Relaxed structures from a DFT study of interstitial Na in Bi2Se3 (R-3m)

They can include metastable forms and reference structures, such as a clean host or a free molecule. Learned potentials proposed many of the starting structures, and made any amorphous part.

A periodic cell (Bi20NaSe30, charge +1), relaxed in r2SCAN+rVV10:
51
Lattice="-10.3616 3.5894 0 -4.1447 -4.7858 -9.76 -6.217 -5.9823 9.76" pbc="T T T"
Bi -12.433 -2.434 -7.869
Bi -8.333 -2.339 -7.844
Se -6.221 -3.574 -6.401
Se -12.432 0.004 -6.41
Se -14.478 -3.581 -6.263
Se -10.359 -3.557 -6.271
Na -4.144 -2.394 -4.885
Se -16.599 -4.773 -3.531
Se -12.44 -4.78 -3.52
Se -8.286 -4.778 -3.519
Se -10.349 -1.23 -3.498
Se -14.486 -1.207 -3.389
Se -6.211 -1.202 -3.355
Bi -18.663 -5.985 -1.986
Bi -14.537 -5.955 -1.992
Bi -10.371 -5.973 -1.987
Bi -6.24 -5.975 -1.953
Bi -12.391 -2.42 -1.911
Bi -8.31 -2.424 -1.898
Bi -10.312 1.139 -1.926
Bi -4.129 -2.392 -1.649
Se -8.274 -7.162 -0.047
Se -16.585 -7.147 -0.02
Se -12.466 -7.14 -0.046
Se -14.507 -3.572 -0.015
Se -10.353 -3.608 0.007
Se -6.223 -3.606 0.04
Se -12.394 -0.04 0.04
Se -8.275 -0.032 0.012
Se -4.136 0.027 0.038
Bi -10.369 -8.376 1.641
Bi -16.552 -4.755 1.892
Bi -12.468 -4.761 1.904
Bi -8.259 -4.795 1.945
Bi -2.045 -1.238 1.931
Bi -14.487 -1.208 1.98
Bi -10.324 -1.226 1.983
Bi -6.198 -1.192 1.98
Se -10.374 -5.971 3.383
Se -14.512 -5.952 3.489
Se -6.213 -5.989 3.511
Se -12.419 -2.401 3.514
Se -8.261 -2.407 3.523
Se -4.117 -2.381 3.509
Se -6.236 -3.603 6.244
Se -14.501 -3.622 6.266
Se -10.383 -3.599 6.255
Se -8.277 -7.195 6.391
Bi -8.311 -4.746 7.82
Bi -12.427 -4.747 7.863
Se -16.578 -2.421 9.714

A periodic cell (Bi38NaSe57, charge +1), relaxed in r2SCAN+rVV10:
96
Lattice="-4.1447 9.5717 -9.76 -14.5063 3.5894 0 -4.1447 11.9646 9.76" pbc="T T T"
Se -18.647 13.16 -9.728
Bi -6.196 8.382 -7.762
Bi -16.575 11.957 -7.816
Bi -12.437 11.96 -7.813
Bi -8.288 11.994 -7.775
Se -14.501 10.768 -6.254
Se -16.568 14.37 -6.283
Se -12.443 14.379 -6.287
Se -8.308 14.4 -6.265
Se -4.121 7.167 -6.235
Se -10.366 10.792 -6.233
Se -6.203 10.798 -6.242
Se -10.377 5.954 -3.515
Se -6.214 5.961 -3.524
Se -16.586 9.573 -3.503
Se -12.46 9.585 -3.521
Se -8.298 9.579 -3.532
Se -4.14 9.586 -3.535
Se -14.528 13.198 -3.514
Se -10.369 13.201 -3.508
Se -6.211 13.187 -3.524
Se -16.559 16.78 -3.506
Se -8.284 16.76 -3.466
Se -12.424 16.756 -3.352
Bi -8.293 4.757 -1.984
Bi -10.384 8.371 -1.996
Bi -6.213 8.371 -1.998
Bi -16.597 11.973 -1.958
Bi -12.463 11.996 -1.986
Bi -8.29 11.98 -1.99
Bi -18.639 15.573 -1.991
Bi -12.439 4.774 -1.926
Bi -4.144 4.791 -1.945
Bi -14.512 8.384 -1.941
Bi -10.318 15.544 -1.884
Bi -14.541 15.555 -1.906
Bi -6.207 15.554 -1.93
Bi -16.601 19.132 -1.883
Bi -8.243 19.123 -1.869
Bi -12.42 19.144 -1.623
Se -8.293 7.154 -0.076
Se -10.391 10.786 -0.077
Se -6.195 10.784 -0.069
Se -10.355 3.569 -0.011
Se -6.218 3.589 0
Se -2.081 3.61 0.013
Se -12.44 7.181 -0.029
Se -4.153 7.189 -0.032
Se -14.527 10.791 -0.029
Se -8.271 14.349 0.005
Se -16.589 14.372 -0.009
Se -12.454 14.368 -0.002
Se -18.641 17.935 0.012
Se -20.704 21.515 0.032
Se -16.572 21.527 0.034
Se -14.53 17.933 0.071
Se -10.334 17.93 0.079
Se -12.432 21.561 0.078
Bi -8.304 9.571 1.621
Bi -10.37 5.943 1.877
Bi -14.503 5.995 1.929
Bi -6.234 5.954 1.883
Bi -16.596 9.594 1.923
Bi -12.482 9.593 1.872
Bi -4.122 9.586 1.884
Bi -14.517 13.163 1.934
Bi -10.406 13.172 1.887
Bi -6.183 13.161 1.908
Bi -16.592 16.736 1.994
Bi -12.435 16.737 1.992
Bi -8.262 16.721 1.989
Bi -18.635 20.333 1.962
Bi -14.512 20.346 2.001
Se -10.374 8.38 3.338
Se -6.224 8.378 3.347
Se -8.301 11.958 3.354
Se -14.51 8.405 3.47
Se -16.597 11.978 3.484
Se -12.44 11.957 3.47
Se -18.671 15.526 3.508
Se -14.514 15.53 3.527
Se -10.356 15.516 3.511
Se -6.197 15.518 3.517
Se -16.585 19.132 3.539
Se -12.428 19.138 3.535
Na -8.286 9.567 4.876
Se -14.489 10.756 6.278
Se -16.577 14.329 6.292
Se -12.418 14.315 6.267
Se -8.282 14.337 6.289
Se -18.663 17.935 6.286
Se -10.353 10.764 6.411
Se -6.207 10.763 6.423
Bi -14.491 13.139 7.838
Bi -10.346 13.188 7.878
Bi -6.211 13.201 7.885

A periodic cell (Bi20NaSe30, charge +1), relaxed in HSE06:
51
Lattice="-10.3616 3.5894 0 -4.1447 -4.7858 -9.76 -6.217 -5.9823 9.76" pbc="T T T"
Bi -12.434 -2.429 -7.879
Bi -8.326 -2.342 -7.856
Se -12.433 0.012 -6.457
Se -6.216 -3.571 -6.443
Se -14.476 -3.59 -6.308
Se -10.357 -3.558 -6.318
Na -4.143 -2.395 -4.885
Se -16.6 -4.777 -3.488
Se -12.44 -4.783 -3.477
Se -8.287 -4.785 -3.47
Se -10.351 -1.228 -3.439
Se -14.492 -1.202 -3.342
Se -6.209 -1.209 -3.311
Bi -18.666 -5.985 -1.971
Bi -10.373 -5.966 -1.97
Bi -14.537 -5.95 -1.973
Bi -6.242 -5.976 -1.939
Bi -12.398 -2.423 -1.895
Bi -8.31 -2.426 -1.885
Bi -10.317 1.147 -1.912
Bi -4.133 -2.387 -1.629
Se -8.279 -7.165 -0.041
Se -16.583 -7.15 -0.019
Se -12.458 -7.145 -0.044
Se -14.508 -3.573 -0.016
Se -10.353 -3.606 0.009
Se -6.219 -3.604 0.033
Se -12.401 -0.035 0.036
Se -8.277 -0.03 0.013
Se -4.138 0.021 0.036
Bi -10.367 -8.384 1.621
Bi -16.548 -4.755 1.878
Bi -12.464 -4.759 1.888
Bi -8.254 -4.792 1.933
Bi -2.041 -1.237 1.922
Bi -14.489 -1.213 1.962
Bi -10.325 -1.23 1.966
Bi -6.194 -1.198 1.964
Se -10.367 -5.978 3.333
Se -14.509 -5.951 3.435
Se -6.211 -5.986 3.464
Se -12.422 -2.398 3.468
Se -8.261 -2.401 3.482
Se -4.113 -2.386 3.467
Se -14.504 -3.622 6.307
Se -10.382 -3.59 6.302
Se -6.24 -3.597 6.286
Se -8.284 -7.199 6.434
Bi -8.312 -4.748 7.831
Bi -12.428 -4.749 7.872
Se -16.578 -2.414 9.717

A periodic cell (Bi20NaSe30, net moment 1 μB), relaxed in HSE06:
51
Lattice="-10.3616 3.5894 0 -4.1447 -4.7858 -9.76 -6.217 -5.9823 9.76" pbc="T T T"
Bi -12.432 -2.433 -7.891
Bi -8.33 -2.34 -7.862
Se -6.216 -3.57 -6.453
Se -12.44 0.011 -6.465
Se -14.477 -3.585 -6.319
Se -10.362 -3.56 -6.328
Na -4.143 -2.394 -4.884
Se -16.602 -4.774 -3.477
Se -12.442 -4.782 -3.469
Se -8.288 -4.781 -3.464
Se -10.345 -1.232 -3.438
Se -14.485 -1.196 -3.333
Se -6.203 -1.209 -3.302
Bi -18.668 -5.984 -1.962
Bi -10.377 -5.969 -1.964
Bi -14.54 -5.949 -1.969
Bi -6.244 -5.974 -1.933
Bi -12.395 -2.42 -1.889
Bi -8.309 -2.426 -1.876
Bi -10.314 1.143 -1.906
Bi -4.13 -2.389 -1.623
Se -8.276 -7.16 -0.048
Se -16.587 -7.146 -0.022
Se -12.468 -7.137 -0.046
Se -14.507 -3.57 -0.014
Se -10.354 -3.61 0.007
Se -6.223 -3.61 0.04
Se -12.392 -0.043 0.039
Se -8.273 -0.034 0.015
Se -4.135 0.031 0.038
Se -10.363 3.558 -0.045
Bi -10.368 -8.381 1.615
Bi -16.551 -4.755 1.869
Bi -12.466 -4.761 1.882
Bi -8.254 -4.795 1.926
Bi -2.041 -1.237 1.911
Bi -14.484 -1.21 1.957
Bi -10.321 -1.231 1.961
Bi -6.193 -1.197 1.954
Se -10.374 -5.984 3.325
Se -14.515 -5.948 3.432
Se -6.211 -5.989 3.457
Se -12.419 -2.398 3.462
Se -8.258 -2.406 3.469
Se -4.114 -2.384 3.455
Se -14.498 -3.621 6.32
Se -10.383 -3.595 6.311
Se -6.239 -3.599 6.298
Se -8.283 -7.2 6.445
Bi -8.313 -4.746 7.841
Bi -12.428 -4.747 7.884

A periodic cell (Bi20NaSe30, charge +1), relaxed in DD-RSH-CAM:
51
Lattice="-10.3616 3.5894 0 -4.1447 -4.7858 -9.76 -6.217 -5.9823 9.76" pbc="T T T"
Bi -12.434 -2.43 -7.875
Bi -8.326 -2.341 -7.851
Se -6.217 -3.571 -6.428
Se -12.432 0.012 -6.443
Se -14.476 -3.588 -6.293
Se -10.356 -3.557 -6.302
Na -4.143 -2.395 -4.885
Se -16.6 -4.778 -3.504
Se -12.441 -4.784 -3.493
Se -8.287 -4.786 -3.486
Se -10.351 -1.229 -3.455
Se -14.491 -1.204 -3.357
Se -6.211 -1.208 -3.325
Bi -18.667 -5.985 -1.977
Bi -10.372 -5.967 -1.976
Bi -14.537 -5.95 -1.979
Bi -6.242 -5.976 -1.944
Bi -12.398 -2.423 -1.9
Bi -8.31 -2.426 -1.889
Bi -10.317 1.147 -1.917
Bi -4.133 -2.388 -1.633
Se -8.278 -7.165 -0.041
Se -16.584 -7.149 -0.019
Se -12.459 -7.144 -0.045
Se -14.508 -3.572 -0.016
Se -10.353 -3.607 0.009
Se -6.22 -3.604 0.034
Se -12.4 -0.037 0.036
Se -8.276 -0.031 0.013
Se -4.137 0.023 0.036
Bi -10.367 -8.384 1.625
Bi -16.548 -4.755 1.883
Bi -12.464 -4.759 1.893
Bi -8.254 -4.792 1.938
Bi -2.041 -1.237 1.926
Bi -14.489 -1.212 1.967
Bi -10.324 -1.23 1.972
Bi -6.194 -1.198 1.969
Se -10.368 -5.976 3.348
Se -6.211 -5.985 3.48
Se -14.509 -5.95 3.451
Se -12.421 -2.397 3.484
Se -8.26 -2.4 3.498
Se -4.113 -2.384 3.484
Se -14.505 -3.624 6.291
Se -10.382 -3.592 6.287
Se -6.241 -3.598 6.269
Se -8.283 -7.199 6.42
Bi -8.312 -4.748 7.826
Bi -12.428 -4.748 7.868
Se -16.578 -2.416 9.716

A periodic cell (Bi20NaSe30, net moment 1 μB), relaxed in DD-RSH-CAM:
51
Lattice="-10.3616 3.5894 0 -4.1447 -4.7858 -9.76 -6.217 -5.9823 9.76" pbc="T T T"
Bi -12.432 -2.433 -7.887
Bi -8.329 -2.339 -7.857
Se -12.439 0.011 -6.451
Se -6.217 -3.57 -6.439
Se -14.477 -3.584 -6.304
Se -10.361 -3.558 -6.313
Na -4.143 -2.394 -4.884
Se -16.603 -4.774 -3.492
Se -12.443 -4.783 -3.484
Se -8.288 -4.781 -3.479
Se -10.345 -1.233 -3.453
Se -14.485 -1.198 -3.348
Se -6.204 -1.208 -3.315
Bi -18.668 -5.984 -1.968
Bi -10.377 -5.971 -1.97
Bi -14.54 -5.95 -1.975
Bi -6.244 -5.973 -1.939
Bi -12.395 -2.42 -1.894
Bi -8.309 -2.426 -1.881
Bi -10.314 1.142 -1.911
Bi -4.13 -2.39 -1.628
Se -8.275 -7.16 -0.048
Se -16.588 -7.145 -0.022
Se -12.47 -7.136 -0.047
Se -14.507 -3.569 -0.014
Se -10.354 -3.611 0.007
Se -6.223 -3.61 0.04
Se -12.391 -0.044 0.04
Se -8.273 -0.035 0.015
Se -4.135 0.032 0.038
Se -10.363 3.556 -0.046
Bi -10.369 -8.38 1.62
Bi -16.551 -4.754 1.874
Bi -12.466 -4.761 1.887
Bi -8.255 -4.795 1.931
Bi -2.041 -1.238 1.916
Bi -14.484 -1.209 1.963
Bi -10.321 -1.231 1.967
Bi -6.192 -1.196 1.96
Se -10.374 -5.982 3.34
Se -14.514 -5.947 3.447
Se -6.211 -5.988 3.472
Se -12.418 -2.397 3.477
Se -8.257 -2.406 3.485
Se -4.113 -2.383 3.471
Se -14.499 -3.622 6.305
Se -10.383 -3.596 6.297
Se -6.24 -3.601 6.281
Se -8.282 -7.199 6.431
Bi -8.312 -4.746 7.837
Bi -12.428 -4.746 7.88
